Simulation summary

Compound, Space group, Case, expt., Method, Result
Ir2GaB2, I4/mmm, -, -, DFT (LDA), average volume per atom 11.2 A^3/atom
HfS₂ (hafnium disulfide), "P6̄m2, no. 187", -, -, GW (G0W0@r²SCAN), calculated lowest direct band-gap energy E_dir 2.013 eV; median photon energy of the optical transitions 6.643 eV
ordered Si₀.₄Ge₀.₆, "R3m, no. 160", P = 6 GPa, -, Tersoff (force field), average volume per atom 20.2 A^3/atom
Sr₃MoO₆, "P2₁/c, no. 14", P = 8 GPa, -, DFT-r2SCAN, lattice parameter a 5.702 Å; b-axis length 5.976 Å; lattice parameter c 9.977 Å; mass density 5.427 g/cc; mean NN distance 2.062 Å; smallest first-neighbour distance of oxygen 1.909 Å
V₇Mo, "P4/mmm, no. 123", -, -, PET-OMAD-S (machine-learned potential), average volume per atom 13.2 A^3/atom
AlN, Fm-3m, -3% uniaxial strain along [110], unstrained AlN (P63mc): volume = 10.43 Å³/atom (diffraction), DFT (LDA), average volume per atom 7.9 A^3/atom
Rb₃Na₆SbAs₂O₁₂, "I222, no. 23", -, -, DFT-HSE06, calculated lowest direct band-gap energy E_dir 4.851 eV
Pt₄Co₄Ge, "I4/mmm, no. 139", -, -, DFT-PBEsol, c11 335.4 GPa; c12 146.0 GPa; c13 194.9 GPa; c33 329.1 GPa; c44 136.2 GPa; Poisson's ratio from the Hill-averaged bulk and shear moduli 0.321